Simulation summary

compound, symmetry, case, method, remark, maximum zone-center phonon frequency (no LO-TO splitting) [cm-1], experimental value
Rb₂HfF₄Cl₂, C2/m, -, SevenNet-0 (machine-learned potential), without LO-TO splitting, 552, -
MgMoBr₆, R3̄, -, PBEsol, without LO-TO splitting, 240, -
ScIr₃, Pm3̄m, lattice fixed to that of TiIr₃, r2SCAN, without LO-TO splitting, 289, -
ordered AlP₀.₂₅As₀.₇₅, Amm2, under 4 GPa pressure, r2SCAN, without LO-TO splitting, 432, -
LiZn₂ScO₄, I4̄2m, -, MACE-MPA-0 (machine-learned potential), without LO-TO splitting, 573, -
HfVSi2O7, C2, at 4.5 GPa, HSE06, without LO-TO splitting, 1216, -
Sr₂MgTe₃, P3̄m1, -, PET-OMat-S (machine-learned potential), without LO-TO splitting, 214, -
Ca2Ta2O7, Cmcm, at 20 GPa, PBEsol, without LO-TO splitting, 1020, -
ordered In₀.₇₅Al₀.₂₅As₀.₅Sb₀.₅, P3m1, under 4 GPa pressure, PBEsol, without LO-TO splitting, 348, -
NaHgInBr₆, P312, -, PET-OMat-S+D3(BJ) (machine-learned potential), without LO-TO splitting, 171, -
CdPdAu6, I4/mmm, at 2 GPa, HSE06, without LO-TO splitting, 158, -
L12 MnNi3, Pm-3m, -1% uniaxial strain along [001], HSE06, without LO-TO splitting, 293, -
SrLa2SnO6, R3, -, MACE-MPA-0 (machine-learned potential), without LO-TO splitting, 544, -
CaGeO₃, Pm3̄m, lattice fixed to that of CaSiO₃, r2SCAN, without LO-TO splitting, 937, -
Pt, Cmcm, -, LDA, without LO-TO splitting, 185, -
AuAgSn₄, P2/m, -, PET-OMAD-S (machine-learned potential), without LO-TO splitting, 141, -
Mg₂AgGaTe₄, I4̄2m, +4.5% strain applied along the [001] axis, r2SCAN, without LO-TO splitting, 262, -
GaAl2P3, Imm2, -1% uniaxial strain along [100], r2SCAN, without LO-TO splitting, 449, -
CuAu₂Zn₃, P4/mmm, -, HSE06, without LO-TO splitting, 180, -
GaSiO₃, P3̄1m, -, r2SCAN, without LO-TO splitting, 828, -
Li2TlI3, P-4m2, at 4 GPa, r2SCAN, without LO-TO splitting, 424, -
Al₃BP₃As, Pmm2, -, r2SCAN, without LO-TO splitting, 637, -
Li2CdSnTe4, I-42m, -, PET-OMat-S (machine-learned potential), without LO-TO splitting, 309, -
SrSnHgO2Br2, Cm, on the lattice of SrSnHgO2Cl2, r2SCAN, without LO-TO splitting, 549, -
SnSi3Ge4, Pm, -, PBEsol, without LO-TO splitting, 453, -
PbRuTeO6, P312, -, PBEsol, without LO-TO splitting, 634, -
BaMg₂AgSi, I4mm, -, PET-OMAD-S (machine-learned potential), without LO-TO splitting, 269, -
HfTiNb8, Cmmm, +3% biaxial strain in the (010) plane, PET-MAD-S 1.6 (machine-learned potential), without LO-TO splitting, 211, -
delafossite PdCoO2, R-3m, -, PBEsol, without LO-TO splitting, 689, "highest zone-centre phonon = 730 cm⁻¹ (delafossite, single crystal)"
Fe3PdB2, Fmm2, -, SevenNet-l3i5 (machine-learned potential), without LO-TO splitting, 470, -
ordered PbSe₀.₅Te₀.₅, P4/nmm, -, PBEsol, without LO-TO splitting, 121, -
ordered AgZnInTe₀.₅Se₂.₅, P1, -, PBEsol, without LO-TO splitting, 226, -